{"formula": "silica", "sg": "P1", "xc": "DFT-PBEsol", "lattice constant a [Å]": 4.938, "lattice constant b [Å]": 7.110, "lattice constant c [Å]": 7.120}
{"formula": "Mg6SeSTe4", "sg": "C2/m", "xc": "DFT-PBEsol", "lattice constant a [Å]": 7.001, "lattice constant b [Å]": 12.18, "lattice constant c [Å]": 6.998}
{"formula": "GaAl3P2As2", "sg": "Pm", "case": "Si substituting for Ga, 1 in 4", "xc": "DFT-r2SCAN", "lattice constant a [Å]": 6.803, "lattice constant b [Å]": 3.928, "lattice constant c [Å]": 6.804, "mean distance from the doped site to its 4 nearest neighbours [Å]": 2.342, "change in volume per atom [%]": -0.583}
{"formula": "Ru2Ir", "sg": "C2/m", "xc": "DFT-PBE", "lattice constant a [Å]": 9.867, "lattice constant b [Å]": 2.734, "lattice constant c [Å]": 6.411, "density [g/cm³]": 15.59, "mean distance to the nearest neighbour [Å]": 2.650, "β of the conventional cell [°]": 103.7}
{"formula": "Li2CdPb", "sg": "Fm-3m", "xc": "DFT-r2SCAN", "lattice constant a [Å]": 6.795, "experiment": "a = 6.69 Å (diffraction)"}
{"formula": "Ta2Si3C5", "sg": "R3m", "xc": "DFT-PBEsol", "lattice constant a [Å]": 3.169, "lattice constant c [Å]": 40.74}
{"formula": "TaWMo2Si8", "sg": "Pmmm", "xc": "DFT-r2SCAN", "lattice constant a [Å]": 3.215, "lattice constant b [Å]": 6.455, "lattice constant c [Å]": 7.904}
{"formula": "tetragonal SrTiO3", "sg": "I4/mcm", "xc": "DFT-PBEsol", "lattice constant a [Å]": 5.487, "lattice constant c [Å]": 7.809, "experiment": "a = 5.507, c = 7.796 Å (50 K)"}
{"formula": "RuAl", "sg": "R-3m", "case": "under -1.5% of biaxial strain in the (111) plane", "xc": "DFT-PBEsol", "lattice constant a [Å]": 4.145, "lattice constant c [Å]": 5.208}
{"formula": "ordered W0.5Mo0.5", "sg": "Pmmm", "case": "point defect Zr_W (next to 4 Mo and 4 W), 12.5% Zr substitution", "xc": "DFT-PBEsol", "lattice constant a [Å]": 3.159, "lattice constant b [Å]": 4.463, "lattice constant c [Å]": 8.948, "mean distance from the doped site to its 8 nearest neighbours [Å]": 2.761, "change in volume per atom [%]": 1.512}
{"formula": "Si3C", "sg": "P-4m2", "case": "point defect P_Si (next to 4 Si), 1-in-24 doping, with +1.2% equibiaxial strain parallel to (001)", "xc": "DFT-PBEsol", "lattice constant a [Å]": 3.454, "lattice constant c [Å]": 4.924, "mean distance from the doped site to its 4 nearest neighbours [Å]": 2.264, "change in volume per atom [%]": -0.763}
{"formula": "tin(IV) fluoride", "sg": "I4/mmm", "case": "point defect O_F (1-fold site), 25% O doping, +0.8% biaxial strain in the (001) plane", "xc": "rev-vdW-DF2", "lattice constant a [Å]": 4.157, "lattice constant c [Å]": 8.036, "mean distance from the doped site to its nearest neighbour [Å]": 1.979, "change in volume per atom [%]": 2.305}
{"formula": "TaWCO", "sg": "P3m1", "xc": "DFT-PBE", "lattice constant a [Å]": 3.031, "lattice constant c [Å]": 6.477, "density [g/cm³]": 12.66, "mean distance to the nearest neighbour [Å]": 2.049, "shortest distance between two atoms [Å]": 2.030}
{"formula": "bismuth tantalate", "sg": "Cmmm", "xc": "DFT-PBE", "lattice constant a [Å]": 7.257, "lattice constant b [Å]": 7.396, "lattice constant c [Å]": 3.251, "density [g/cm³]": 8.639, "mean distance to the nearest neighbour [Å]": 2.057, "mean distance from Ta to its 6 nearest neighbours [Å]": 2.030, "experiment": "BiTaO4 (phase not stated): density 9.149 g/cm³ (from XRD lattice parameters)"}
{"formula": "Mg2CdPAs", "sg": "P3m1", "xc": "DFT-PBE", "lattice constant a [Å]": 4.247, "lattice constant c [Å]": 6.803}
{"formula": "BaSi", "sg": "Cmcm", "xc": "DFT-PBEsol", "lattice constant a [Å]": 4.961, "lattice constant b [Å]": 11.96, "lattice constant c [Å]": 4.092, "density [g/cm³]": 4.525, "mean distance to the nearest neighbour [Å]": 2.919, "shortest distance between two atoms [Å]": 2.470, "experiment": "a = 5.028, b = 11.929, c = 4.131 Å (diffraction, on the paper's own axes), density 4.433 g/cm³ (X-ray)"}
{"formula": "rutile VO2", "sg": "P42/mnm", "xc": "DFT-PBEsol", "lattice constant a [Å]": 4.535, "lattice constant c [Å]": 2.804, "experiment": "a = 4.517, c = 2.872 Å (diffraction)"}
{"formula": "LaIrGe3", "sg": "I4mm", "xc": "DFT-PBE", "lattice constant a [Å]": 4.472, "lattice constant c [Å]": 10.18, "density [g/cm³]": 8.961, "mean distance to the nearest neighbour [Å]": 2.609, "shortest distance between two atoms [Å]": 2.420, "experiment": "a = 4.434 Å (single crystal, 300 K, single-crystal X-ray diffraction)"}
{"formula": "PtCuAl4", "sg": "Cmme", "case": "point defect Fe_Al (next to 11 Al and 4 Pt), site fraction 1/24", "xc": "DFT-PBE", "lattice constant a [Å]": 5.231, "lattice constant b [Å]": 8.593, "lattice constant c [Å]": 8.418, "mean distance from the doped site to its 15 nearest neighbours [Å]": 2.984, "change in volume per atom [%]": -0.475}
{"formula": "LaYAl2O6", "sg": "R32", "case": "point defect Pb_Al, site fraction 1/8", "xc": "DFT-r2SCAN", "lattice constant a [Å]": 5.412, "lattice constant c [Å]": 13.22, "mean distance from the doped site to its 6 nearest neighbours [Å]": 2.221, "change in volume per atom [%]": 6.013}
{"formula": "Al3NPAs", "sg": "P3m1", "xc": "DFT-r2SCAN", "lattice constant a [Å]": 3.661, "lattice constant c [Å]": 9.077}
{"formula": "Al7P2As5", "sg": "R3m", "case": "Sn substituting for Al (site 7 of 7), 1 in 28", "xc": "DFT-r2SCAN", "lattice constant a [Å]": 3.985, "lattice constant c [Å]": 68.27, "mean distance from the doped site to its 4 nearest neighbours [Å]": 2.611, "change in volume per atom [%]": 0.713}
{"formula": "wurtzite cadmium telluride", "sg": "P6_3mc", "xc": "DFT-PBE", "lattice constant a [Å]": 4.676, "lattice constant c [Å]": 7.664, "density [g/cm³]": 5.492, "mean distance to the nearest neighbour [Å]": 2.866, "mean distance from Te to its 4 nearest neighbours [Å]": 2.867, "experiment": "a = 4.57, c = 7.47 Å (wurtzite, 298 K), density 5.9 g/cm³ (wurtzite, 300 K)"}
{"formula": "SiC7", "sg": "P-42m", "case": "B substituting for Si, under -1% of biaxial strain in the (001) plane, 1 in 4", "xc": "DFT-PBE", "lattice constant a [Å]": 3.773, "lattice constant c [Å]": 3.756, "mean distance from the doped site to its 4 nearest neighbours [Å]": 1.605, "change in volume per atom [%]": -1.861}